First-principles data

Formula  Symmetry  Case  lab value  Method  Remark  Volume per atom [Å³/atom]
NbMoSeTe3  P3m1  -  -  rev-vdW-DF2  -  24.8
WP  F-43m  -  WP (Pnma): volume 14.39 Å³/atom (diffraction)  r²SCAN  -  19.6
WCrN2  P-3m1  -  -  GGA-PBE  doubtful  9.2
Zr2CSn MAX phase  -  -  -  r²SCAN  -  18.1
TiN  -  ε_[110] = -0.5%, uniaxial  unstrained TiN (Fm-3m): volume 9.51 Å³/atom (diffraction)  PET-OMAD-S (machine-learned potential)  -  9.3
Al3Ga2Ni5  P4/mmm  -  -  PET-OMat-S (machine-learned potential)  -  12.1
orthorhombic ScGdO3  -  ε_[010] = -0.8%, uniaxial  unstrained ScGdO3 (Pnma): volume 12.47 Å³/atom (diffraction)  PET-OMat-S (machine-learned potential)  -  12.7
Ti4S7Te  Pm  -  -  PBE+D3(BJ)  -  19.4